Within DFT-PBEsol, RuPd<sub>5</sub> in No. 12 (-1.6% [100] uniaxial strain) is found to have a volume of 14.2 Å³/atom.
Within MACE-MPA-0 (machine-learned potential), Zn2InPN4 in I-4 is found to have a volume of 11.9 Å³/atom.
Within vdW-DF3-opt1, Zn<sub>2</sub>InSb<sub>2</sub> in No. 139 (under biaxial strain of -2.4% in the (110) plane) is found to have a volume of 23.8 Å³/atom.
Within MACE-MPA-0 (machine-learned potential), CuAl2-type FeGe<sub>2</sub> (+1% [100] uniaxial strain) is found to have a volume of 14.7 Å³/atom.
NaLiHgTe<sub>2</sub> in No. 119 was studied in DFT (r2SCAN), where its volume equals 29.4 Å³/atom.
Within DFT (r2SCAN), AgCdHgBSe4 in I-4 (+2% [100] uniaxial strain) is found to have a volume of 24.1 Å³/atom.
CaV<sub>2</sub>O<sub>4</sub> in No. 63 was studied in PET-OMat-S (machine-learned potential) (remark: not the ground state; doubtful: it relaxed to a cell whose proportions differ from the given one's by over 8%), where its volume equals 11.2 Å³/atom. As measured, CaV2O4 (Pnma) has a volume of 10.54 Å³/atom (diffraction).
Hf<sub>2</sub>TaV<sub>3</sub>C<sub>4</sub> in No. 164 was studied in mBEEF, where its volume equals 12.5 Å³/atom.
Within DFT-PBEsol, ZrMoGe<sub>4</sub> in No. 22 is found to have a volume of 16.3 Å³/atom.
Within PET-OMat-S (machine-learned potential), RuCo<sub>2</sub>Ni in No. 8 is found to have a volume of 11.6 Å³/atom.
Ti<sub>2</sub>VS<sub>4</sub>Te<sub>2</sub> in No. 156 was studied in r2SCAN+D3(BJ), where its volume equals 21.7 Å³/atom.
Within PET-OMat-S (machine-learned potential), Zn<sub>3</sub>Al<sub>2</sub>S<sub>5</sub>Se in No. 146 (under biaxial strain of +3% in the (0001) plane) is found to have a volume of 22.8 Å³/atom.
Within rVV10, WS2 in P-6m2 (at 4.5 GPa) is found to have a volume of 18.7 Å³/atom. In experiments on WS2 (R3m) at ambient pressure, the volume is 17.74 Å³/atom (diffraction).
Within hybrid DFT (HSE06), Ni<sub>7</sub>Pt<sub>2</sub> in No. 189 (remark: doubtful: the cell isn't fully relaxed) is found to have a volume of 13.0 Å³/atom.
Within DFT (r2SCAN), InGa4P3Bi2 in R3m is found to have a volume of 25.8 Å³/atom.
LaGd5IrSe2 in Amm2 was studied in DFT-PBEsol, where its volume equals 24.5 Å³/atom.